revPBE predicts that a sheet of Ge4S5Se3 has a calculated E_g of 0.00 eV.
DFT-LDA predicts that the (001) surface of Ta2NbGe6 [C222] (6.8 Å film) has a calculated E_g of 0.00 eV.
HSE06@PBE predicts that a free-standing 2D crystal of α-germanium selenide (4 layers) has a calculated E_g of 1.52 eV. Experimentally, GeSe (Pnma) has a band gap of 1.26 eV (nanostructure, 4 layers, diffuse reflectance).
PBE+D3(BJ) predicts that a free-standing 2D crystal of Hf₂ZrS₂Se₄ [Cm, #8] (1 layer) has a calculated E_g of 0.59 eV.
GGA-PBE gives the (11-20) surface of SrCeO3 [P3m1] (7.7 Å film) a calculated E_g of 1.87 eV.
HSE06@PBE predicts that CsCl-type CsBr [Pm-3m] has a calculated E_g of 5.78 eV. Experimentally, it has a band gap of 7.3 eV.
HSE03 gives potassium bismuth sulfide [P4/mmm, #123] (remark: doubtful: the step to a band edge, which was taken from another method's bands, may not hold here) a calculated E_g of 0.51 eV. Measurements on KBiS2 (R-3m) find a band gap of 1.55 eV (powder, diffuse reflectance).
HSE06@PBE gives the tetragonal silicon disulfide(110) surface [I4̄2d, #122] (6.0 Å film) a calculated E_g of 3.34 eV.
HSE06@PBE gives a sheet of SnBiSbTe4 [C2/m] (1 layer) a calculated E_g of 0.98 eV.
r²SCAN predicts that the zinc-blende silicon carbide(110) surface (12.4 Å film, hydrogen-capped) has a calculated E_g of 2.19 eV. Experiment gives bulk SiC (beta, F-43m) a band gap of 2.4 eV.
PBE+D3(BJ) predicts that Sn2Pt2S7Se [Cm] has a calculated E_g of 0.70 eV.
RPBE predicts that the In₄NP₂As(112̄0) surface [R3m, #160] (4.0 Å film) has a calculated E_g of 1.80 eV.